{"formula": "scheelite-type O4RbTc", "observed": "a = 5.762, c = 13.543 Å", "xc": "DFT-PBEsol", "a [Å]": 5.821, "lattice constant c [Å]": 13.10, "D_calc [g/cm3]": 3.703, "average nearest-neighbour interatomic distance [Å]": 1.912}
{"formula": "ordered Ga0.5Al0.5P", "sg": "R3m, no. 160", "xc": "DFT-PBE", "a [Å]": 3.884, "lattice constant c [Å]": 19.49, "D_calc [g/cm3]": 3.105, "average nearest-neighbour interatomic distance [Å]": 2.317, "shortest P–neighbor distance in the first coordination shell [Å]": 2.230, "maximum first-shell P–neighbour separation r_max [Å]": 2.409}